Simulation summary

Q: What does rev-vdW-DF2 give for a (11-20) slab of rhombohedral CaTlScN<sub>2</sub> (R3m, #160) (5.1 Å thick film)?
A: The electron affinity (EA) is 2.86 eV.

Task: estimate the DFT (LDA) result for tetragonal TaMo<sub>4</sub> (I4/m, #87).
Answer: unit-cell edge length a 7.026 Å, c-axis length 3.141 Å, ρ<sub>calc</sub> 12.10 g/cm³, mean distance to the closest neighbouring atom 2.709 Å and shortest interatomic contact 2.702 Å

Q: What does DFT-PBEsol give for Al4P2AsSb (Pm)?
A: The V/N is 23.1 A^3/atom.

Task: estimate the DFT-PBE result for a neutral N self-interstitial (N<sub>i</sub>) in tetragonal ScN (I4/mmm, #139) (biaxially strained by -3% in the (001) plane, cell of 32 atoms).
Answer: largest host-atom relaxation distance 0.608 Å

Task: estimate the DFT-r2SCAN result for monoclinic InAl<sub>2</sub>GaAs<sub>3</sub>Sb (Cm, #8).
Answer: ρ<sub>calc</sub> 4.721 g/cm³, mean distance to the closest neighbouring atom 2.500 Å, unit-cell edge length a 13.87 Å, lattice constant b 4.170 Å, c-axis length 7.223 Å and cell angle beta (conventional cell) 99.96 degrees

Task: estimate the MACE-MPA-0 (machine-learned potential) result for the (111) surface of CoCu2 (Fm-3m) (9.6 Å film) (remark: doubtful: the cells may differ in a second way, such as a distortion that only some of them made, so their differences needn't come from the stated change).
Answer: surface energy σ 0.14 J m⁻²

Q: What does DFT-PBE give for a neutral Zr antisite on the Ti site (Zr<sub>Ti</sub>) in tetragonal ordered Zr<sub>0.5</sub>Ti<sub>0.5</sub>C (P4/mmm, #123) (32 atoms per supercell)?
A: The mean radial displacement of the defect's first coordination shell (positive outward) is 0.056 Å and the largest host-atom relaxation distance is 0.057 Å.

Task: estimate the r²SCAN+D3(BJ) result for a sheet of monoclinic TiPt<sub>2</sub>S<sub>2</sub>Se<sub>4</sub> (Cm, #8) (1 ML) (remark: doubtful).
Answer: valence band maximum below the vacuum level 5.77 eV

Task: estimate the HSE06@PBE result for hexagonal MoTe<sub>2</sub>.
Answer: calculated maximum gap around the Fermi energy 1.095 eV and calculated occupied-unoccupied gap 1.095 eV
Experimentally, it has a band gap of 0.88 eV (2H, 300 K, infrared measurement at ambient conditions).

Q: What does DFT-PBEsol give for rhombohedral Hf<sub>3</sub>Ge<sub>3</sub>N<sub>8</sub> (R3, #146)?
A: The calculated maximum gap around the Fermi energy is 1.106 eV and the calculated occupied-unoccupied gap is 1.106 eV.

Q: What does DFT-PBE give for a (110) slab of tetragonal TiCrN<sub>2</sub> (P4/mmm, #123) (8.4 Å thick film)?
A: The magnetic moment per atom is 0.69 Bohr magnetons per atom.

Task: estimate the MACE-MPA-0 (machine-learned potential) result for a (110) slab of wilkmanite (Ni<sub>3</sub>Se<sub>4</sub>) (10.4 Å thick film).
Answer: surface energy σ 0.43 J m⁻²

Q: What does HSE06@PBE give for a (11-20) slab of rhombohedral B<sub>2</sub>NP (R3m, #160) (7.2 Å thick film)?
A: The calculated band-gap energy is 1.05 eV.

Task: estimate the DFT-PBEsol result for a neutral Hf vacancy in rutile HfO2 (P42/mnm) (24-atom cell, O-rich).
Answer: formation enthalpy 6.76 eV

Q: What does DFT-PBE give for trigonal GaAlBAs<sub>3</sub> (P3m1, #156)?
A: The unit-cell edge length a is 3.829 Å and the c-axis length is 19.25 Å.

Task: estimate the SevenNet-0 (machine-learned potential) result for Na4CuPdF8 (P-1).
Answer: VRH shear modulus G 13.24 GPa, Hill Young's modulus E<sub>H</sub> 35.39 GPa, highest phonon frequency at q = 0 for the cell used in the calculation 490.8 cm-1, ν<sub>H</sub> 0.337, longitudinal sound velocity v<sub>l</sub> (polycrystalline) 3.824 km/s and transverse acoustic velocity v<sub>T</sub> in polycrystalline form 1.896 km/s

Q: What does PET-OMAD-S (machine-learned potential) give for orthorhombic ordered PtGe<sub>0.5</sub>Si<sub>0.5</sub> (Pmc2<sub>1</sub>, #26)?
A: The V/N is 15.5 A^3/atom.

Q: What does DFT-r2SCAN give for a neutral S monovacancy (V<sub>S</sub>) (next to 1 Hg and 3 Zn) in trigonal Hg<sub>2</sub>Zn<sub>2</sub>S<sub>3</sub>Se (P3m1, #156) (32 atoms per supercell)?
A: The mean radial displacement of the defect's first coordination shell (positive outward) is -0.149 Å and the largest host-atom relaxation distance is 1.692 Å.

Q: What does DFT (LDA) give for a (010) slab of monoclinic Bi<sub>3</sub>SbS<sub>2</sub>Te<sub>4</sub> (Cm, #8) (8.5 Å thick film)?
A: The valence band maximum below the vacuum level is 4.83 eV.

Q: What does WC give for a (10-11) slab of hexagonal close-packed Y (8.2 Å thick film)?
A: The vacuum work function is 3.21 eV.
Experimentally, Y (hcp, P63/mmc) has a work function of 3.1 eV (polycrystal).

Task: estimate the DFT-PBE result for monoclinic Ga<sub>2</sub>Ge<sub>2</sub>O<sub>7</sub> (C2/c, #15).
Answer: calculated band-gap energy 2.49 eV

Q: What does DFT-r2SCAN give for tungsten-site antimony in S4VW (P-6m2) (site fraction 1/4)?
A: The electronic density of states near the Fermi level (within about 0.4 eV) is 0.305 states/eV per atom, the near-E<sub>F</sub> spin polarization is -21.02 %, the cell spin magnetic moment is 3.761 μB and the maximum atom-resolved spin moment is 0.891 μB.

Q: What does r²SCANh give for cubic ordered Sc<sub>0.25</sub>Al<sub>0.75</sub>N (P-43m, #215) (remark: doubtful: it includes the strain energy of another functional's geometry)?
A: The mixing energy relative to AlN and ScN in the F-43m structure is 92.65 meV per atom.

Q: What does DFT-PBEsol give for the (001) surface of rock-salt InN (Fm-3m) (4.7 Å film) (remark: doubtful)?
A: The vacuum work function is 4.33 eV.